Computed values

HfZr2TiSi8 (Amm2) by PBEsol → mean atomic volume 15.7 A^3/atom
RuWCN (P3m1) by PBE (remark: doubtful: it includes the strain energy of another functional's geometry) → enthalpy of formation 0.02 eV/atom
PbCdSSe (Pmm2) by r2SCAN → enthalpy of formation -0.56 eV/atom
BeZnSe2 (P3m1) by PBEsol → unit-cell parameter a 3.798 Å, c lattice constant 6.290 Å, volumetric mass density 4.910 g/cc, average nearest-neighbor distance 2.284 Å, distance from zinc to the closest atom in its first coordination shell 2.393 Å, longest Zn–X distance (X = first-shell neighbor) 2.426 Å
normal spinel MgGa2O4 by PBE0@PBE → calculated E_gap 5.79 eV
VReSe4, 2D sheet, keeping the VReS4 lattice by LDA → VBM depth below vacuum 5.20 eV
Pb2TiSnO6 (Pmm2), ε_[100] = -0.5%, uniaxial by PBE → mean atomic volume 13.9 A^3/atom
zinc-blende GaN (F-43m), +3% biaxial strain in the (001) plane by optB88-vdW → mean atomic volume 12.2 A^3/atom; vs experiment: unstrained GaN (P63mc): volume 11.52 Å³/atom (diffraction)
HfZrS2Se2 (P-3m1) by PBE+D3(BJ) → mean atomic volume 22.9 A^3/atom
B2 ThP by PBEsol+SOC → enthalpy of formation -1.24 eV/atom; vs experiment: ThP (Fm-3m): formation enthalpy -361.3 kJ/mol (298 K, relative to white phosphorus)
ZnSiN2 (P2_1/c), (001) biaxial strain, ε = -0.5% by PBE → longest Zn–X distance (X = first-shell neighbor) 2.113 Å, strain component in the direction normal to (001) 0.317 %
Mo2Se3Te (P3m1), ε_[0001] = +1.5%, uniaxial by LAK → calculated E_gap 0.84 eV; vs experiment: Mo2Se3Te (alloy, P63/mmc): optical gap 1.42 eV (1 layer, photoluminescence peak)